DFT results

Crystal & Space group & System & Theory & Volume [Å³/atom] & experiment \\
\hline
TaIrCoAl & R3m & (110) in-plane biaxial strain of -2% & DFT (PBEsol) & 13.7 & - \\
ScZrTi2As2 & I4mm & - & DFT (PBEsol) & 17.2 & - \\
wurtzite GaP & P63mc & (11-20) in-plane biaxial strain of +1.5% & r2SCAN meta-GGA & 20.7 & unstrained GaP (F-43m): volume 20.24 Å³/atom (diffraction) \\
BiRhF6 & R-3 & - & WC & 15.3 & - \\
CaWF6 & Fm-3m & - & PET-MAD-S 1.6 (machine-learned potential) & 18.9 & - \\
TiMo7 & Cmmm & - & PET-OMAD-S (machine-learned potential) & 15.3 & - \\
TaNb2Mo3 & Amm2 & - & HSE06 hybrid DFT & 16.5 & - \\
Hg2SSe & I-42d & - & r2SCAN+D3(BJ) & 27.3 & - \\